YNbO4 (space group P2/c), (001) surface, 5.3 Å film
functional: PBEsol
surface energy per unit area: 0.94 J m-2

KNb4O5F (space group P4/mmm), B substituting for O (4-fold site), 10% B
functional: PBEsol
density of states within about 0.4 eV of the Fermi energy: 0.354 states/eV per atom

Mg3SnSi2N6 (space group P31m)
functional: PET-OMat-S+D3(BJ) (machine-learned potential)
atomic volume: 11.7 Å^3/atom

orthorhombic N3Nb2V (space group #31), (1 0 0) surface, slab thickness = 4.4 Å
functional: PBE
calculated energy gap: 0.00 eV

fcc Ni, (1 1 0) surface, slab thickness = 3.7 Å
functional: LDA
remark: doubtful: it includes the strain energy of another functional's geometry
surface energy per unit area: 3.42 J m-2
experimental value: Ni (Fm-3m): mean surface energy = 2.28 J/m² (crystal-vapor)

tetragonal LuNbO8Si2 (space group #119)
functional: PBE
atomic volume: 11.1 Å^3/atom

tetragonal AuIn4 (space group #139), V_{In}^{×} (12-fold site), simulation box of 25 atoms
functional: PBEsol
density of states within about 0.4 eV of the Fermi energy: 0.415 states/eV per atom

trigonal AsGa2N (space group #156), Ga_{As}^{×}, vs. pure elements, 36 atoms/cell
functional: PBE
remark: doubtful: it includes the strain energy of another functional's geometry
defect formation energy: 0.69 eV

orthorhombic CN4Si2 (space group #41)
functional: PBE
atomic volume: 13.5 Å^3/atom

rhombohedral Hg4Se5Zn (space group #160), (11-20) surface, slab thickness = 6.5 Å
functional: PBE
calculated energy gap: 0.81 eV

trigonal NiPdSi (space group #156), (11-20) surface, slab thickness = 4.0 Å
functional: PBEsol
work function: 4.69 eV

tetragonal CoIr (space group #123)
functional: PBEsol
atomic volume: 12.2 Å^3/atom

tetragonal CoNiSi4 (space group #123), Ge_{Si}, 25% Ge-doped
functional: PBEsol
density of states within about 0.4 eV of the Fermi energy: 0.209 states/eV per atom

monoclinic Hf2S3Se (space group #8), atomically thin sheet, 3L
functional: rVV10
ionization potential (IP): 6.12 eV

GeSi2N4 (space group P21/m), (010) surface, 7.4 Å film
functional: HSE06
calculated direct band gap: 2.201 eV

tetragonal Cd3Se4Zn (space group #121), atomically thin sheet, 1-layer-thick film
functional: HSE06@PBE
ionization potential (IP): 6.67 eV

monoclinic Al3Ga2 (space group #12), (0 1 0) surface, slab thickness = 7.4 Å
functional: r²SCAN
work function: 4.06 eV

1T-TiTe2 (space group P-3m1), sheet, 1 layer
functional: optB86b-vdW
work function: 5.02 eV
experimental value: TiTe2 (1T-CdI2 type, P-3m1): work function = 5.5 eV ((001) face, very-low-energy electron diffraction)

tetragonal GeMgP2 (space group #122)
functional: PBEsol
atomic volume: 21.9 Å^3/atom

rhombohedral BiSSbTe2 (space group #160)
functional: PET-OMAD-S+D3(BJ) (machine-learned potential)
formation energy per atom: -0.28 eV/atom

tetragonal AsNa3S4 (space group #114)
functional: PBE
calculated energy gap: 1.49 eV

tetragonal Al2CoRh (space group #123), V_{Co}^{×}, vs. pure elements, 32 atoms/cell
functional: MACE-MPA-0 (machine-learned potential)
defect formation energy: 1.12 eV

orthorhombic FeSb2 (space group #58), (1 1 0) surface, slab thickness = 8.6 Å
functional: PBEsol
remark: doubtful
mean NN distance: 2.505 Å
geometric slab thickness excluding atomic radii: 7.697 Å
closest atom–atom distance: 2.493 Å

monoclinic CSi2 (space group #12), (0 1 0) surface, slab thickness = 6.5 Å
functional: PBE
work function: 4.63 eV

NaCl-type SbTh
functional: LDA
calculated energy gap: 0.00 eV

rhombohedral BiLi2NbO6 (space group #148), (11-20) surface, slab thickness = 10.5 Å
functional: HSE06@PBE
EA: 6.20 eV

rock-salt CHf (space group #225), V_{Hf}^{×}, simulation box of 32 atoms
functional: r²SCAN
density of states within about 0.4 eV of the Fermi energy: 0.230 states/eV per atom

In2SeS (space group R3m), sheet, 1 layer
functional: PBE+D3(BJ)
remark: doubtful
EA: 4.54 eV

Sb4Se3Te3 (space group Pm), sheet, 1 layer
functional: PET-OMat-S+D3(BJ) (machine-learned potential)
cleavage energy: 0.52 J m-2

wurtzite AlSb (space group #186), (11-20) surface, slab thickness = 6.5 Å
functional: WC
ionization potential (IP): 4.92 eV
experimental value: AlSb (F-43m): ionisation energy = 5.2 eV

trigonal Bi2PbSn (space group #156), (11-20) surface, slab thickness = 10.1 Å
functional: PBE
work function: 4.03 eV

Ga3AlP3As (space group R3m), neutral Ga vacancy (site 3 of 3), 32-atom cell
functional: TPSS
remark: doubtful: the moment doesn't fit the electron count, so bands are partly filled on this k-mesh
net magnetic moment of the simulation cell (spin only): 1.376 μ_B
maximum local spin moment: 0.160 μ_B